First-principles data

| crystal | symmetry | theory | volume [Å³ per atom] | experimental value |
|---|---|---|---|---|
| KEuGeS4 | P21 | PBE | 27.3 | volume = 25.33 Å³/atom (167 K, diffraction) |
| alpha-BiNbO4 | - | r2SCAN+D3 | 13.8 | volume = 13.83 Å³/atom (diffraction) |
| Y2Fe14B | P4_2/mnm | revPBE | 13.6 | volume = 13.54 Å³/atom (diffraction) |
| Cu3Au-type ScPt3 | - | PBE | 16.1 | volume = 15.45 Å³/atom (diffraction) |
| Pd2Ga | Pnma | r2SCAN-L | 15.0 | volume = 14.43 Å³/atom (295 K, diffraction) |
| TlPbI3 | Cmcm | RPBE | 49.2 | volume = 40.81 Å³/atom (diffraction) |
| body-centered orthorhombic BeH2 | - | PBEsol, at 300 K with vibrations, on the crystal relaxed again in that | 7.7 | volume = 8.09 Å³/atom (diffraction) |
| hcp Tb | P6_3/mmc | vdW-DF-cx | 30.5 | volume = 31.97 Å³/atom (diffraction) |